Simulation summary

Q: What does DFT-HSE06 give for CdI2-type PtO₂?
A: The calculated band gap is 2.91 eV.
As measured, PtO2 (P-3m1) has a band gap of 1.3 eV (film, optical).

Q: What does our DFT code (PBE, 216 sites) give for diamond NV⁻ (cap Ge, side Ge, ε = (+1, +0.5, 0)%)?
A: The zero-field splitting D is 2219 MHz and the dipolar coupling b of ¹³C at C1 is 23.6 MHz.

Task: estimate the VASP (LDA) result for Ce-doped {Y₉Lu₃}[Ga₈](Al₁₂)O₄₈.
Answer: lattice constant of the host 11.976 Å, emission energy 2.456 eV and vibrational width at 300 K 229 meV

Task: estimate the VASP (mBJ) result for GaAs with a thickness of 1 µm and a doping concentration of 1 × 10¹⁵ cm⁻³ (remark: an upper limit).
Answer: log10 of the tunnelling current at breakdown -20 A/cm²

Q: What does G0W0@r2SCAN give for Ca₂CN₂Cl₂ (C2/m)?
A: The least direct gap by G0W0 from r2SCAN is 7.63 eV and the excess of the least direct gap over the band gap by G0W0 from r2SCAN is 0.47 eV.

Task: estimate the DFT-r2SCAN result for GaZnGd (P6̄m2).
Answer: volume 20.4 Å³/atom

Q: What does r2SCAN+U give for Cr₂ZnO₇ (C2)?
A: The formation energy is -1.62 eV/atom.

Task: estimate the DFT-PBE result for an AgSrGe(0 1 0) slab (Pnma).
Answer: surface energy 0.57 J/m2

Q: What does DFT-r2SCAN give for AlNa₂KH₆ (R3)?
A: The formation energy is -0.28 eV/atom.

Q: What does rev-vdW-DF2 give for LuSI (Pmmn)?
A: The volume is 32.2 Å³/atom.

Task: estimate the learned potential, on a structure that it relaxed and DFT didn't result for an In₅RhNd(0 0 1) slab (P4/mmm).
Answer: adsorption energy of H by a learned potential, on a structure that it relaxed and DFT didn't 0.00 eV

Task: estimate the DFT-r2SCAN result for the (0001) surface of BaIrBe2 (R-3m) (another cut).
Answer: surface energy 0.90 J/m2

Task: estimate the r2SCAN+rVV10 result for Ca₂P₂S₆ (P2₁/c).
Answer: density 2.56 g/cm³, energy above competing phases -139 meV/atom and cohesive energy 4.26 eV/atom

Task: estimate the DFT-r2SCAN result for InPt₂Lu₅ (I4/mcm).
Answer: formation energy -0.90 eV/atom

Task: estimate the DFT-r2SCAN result for Ba4PdPt3 (P-3m1).
Answer: magnetic moment 0.00 μB/atom

Q: What does DFT-r2SCAN give for IrLiSe₂ (P3m1)?
A: The density is 7.42 g/cm³, the energy above competing phases is 92 meV/atom and the cohesive energy is 4.11 eV/atom.

Task: estimate the r2SCAN+rVV10 result for SnLa₃B (Pm3̄m).
Answer: formation energy -0.45 eV/atom

Q: What does Tsu-Esaki tunnelling with the PBEsol/HSE06 barrier and PBEsol band mass give for WC on 2.3 nm HfO2 and 0.7 nm SiO2?
A: The log10 of the gate leakage is -4.53 A/cm².

Q: What does r2SCAN+rVV10 give for orthorhombic InLaO₃?
A: The density is 7.19 g/cm³, the energy above competing phases is -39 meV/atom and the cohesive energy is 5.95 eV/atom.

Task: estimate the DFT-r2SCAN result for the (110) surface of LiBO2 (I-42d).
Answer: ionization potential 6.80 eV

Task: estimate the r2SCAN+rVV10 result for RhSr₂SbO₆ (P2₁/c).
Answer: volume 12.5 Å³/atom

Q: What does DFT-PBE give for a PtLa(0 1 0) slab (Cmcm)?
A: The work function is 2.51 eV.

Q: What does DFT-r2SCAN give for α-ThSi₂?
A: The magnetic moment is 0.00 μB/atom.

Task: estimate the DFT-r2SCAN result for CdBa₂As₂ (Cmc2₁).
Answer: formation energy -1.16 eV/atom